tetragonal ZrGeO4(1 0 0) in I-4m2, #119 (d_slab = 5.7 Å) was studied in DFT (PBEsol), where its E_surf equals 0.84 J/m2.
Within PBE0, the (001) surface of rock-salt ScN in Fm-3m (15.8 Å film) is found to have a calculated bandgap of 1.65 eV. In experiments on bulk ScN (rock salt, Fm-3m), the band gap is 1.2 eV (ARPES).
trigonal Si3CGe2 in P3m1, #156 was studied in DFT-LDA (remark: doubtful: it includes the strain energy of another functional's geometry), where its ΔH_f equals 0.38 eV per atom.
Within DFT (PBEsol), rhombohedral Ga2Al3As4Sb(11-20) in R3m, #160 (d_slab = 8.2 Å) is found to have an E_surf of 0.68 J/m2.
A neutral vacancy on the potassium sublattice (V_{K}) in rhombohedral CsKBr2 in R-3m, #166 (28-atom cell, chemical potentials of the pure elements) was studied in MACE-MPA-0 (machine-learned potential), where its defect formation energy equals 2.94 eV.
Within PBE+D3, tetragonal BeCdSn2P4(1 0 0) in I-4, #82 (d_slab = 5.7 Å) is found to have a valence band maximum below the vacuum level of 4.47 eV.
Within DFT (PBE), a free-standing 2D crystal of Sb8Se6Te5S is found to have a hole effective mass (harmonic mean over directions) of 0.252 m₀.
Within r2SCAN meta-GGA, gold replacing ruthenium (Au_{Ru}) in orthorhombic RuB2 in Pmmn, #59 (1 out of 8) is found to have a unit-cell parameter a of 2.901 Å, a unit-cell edge length b of 4.683 Å, a c-axis lattice parameter of 4.061 Å, an average distance from the impurity site to the 8 nearest atoms of 2.286 Å and a relative change in mean atomic volume of 2.410 %.
Within HSE06@PBE, the (11-20) surface of SnGeSeTe in R3m (8.5 Å film) is found to have a valence band maximum below the vacuum level of 5.01 eV.
Within DFT (PBEsol), tellurium replacing bismuth (Te_{Bi}) in half-Heusler MgCuBi in F-43m, #216 (1 out of 8) is found to have a N(E) within ~0.4 eV of E_F of 0.220 states/eV per atom.
hexagonal TiAl(11-20) in P-6m2, #187 (d_slab = 5.7 Å) was studied in r2SCAN meta-GGA, where its work function equals 3.42 eV.
Within optB88-vdW, rhombohedral LiNbO3(11-20) in R3c, #161 (d_slab = 7.7 Å) is found to have a calculated bandgap of 2.91 eV. As measured, bulk LiNbO3 (R3c) has a band gap of 3.9 eV.
Within MACE-MPA-0 (machine-learned potential), a sheet of NbV3S4Se4 (remark: doubtful: the cell and its end members may not have kept one structure) is found to have a mixing enthalpy ΔH_mix with respect to VSSe and NbSSe in the same 2D structure of 9.234 meV/atom.
Within PBE+D3, a slab model of the (001) surface of RbF (≈11 Å thick, Rb → K substitution at the outermost Rb sites) is found to have a valence band maximum below the vacuum level of 5.99 eV.
Within revTPSS, wurtzite ZnS(11-20) (d_slab = 11.3 Å) is found to have a calculated bandgap of 2.81 eV. In the lab, bulk ZnS (2H, P63mc) shows a band gap of 3.91 eV (2 K, gap at Gamma).
Within r2SCAN meta-GGA, the (11-20) surface of MoN in P63/mmc (7.0 Å film) is found to have a work function of 4.23 eV. Experimentally, MoN (phase not stated) has a work function of 5.33 eV (capacitor top electrode material).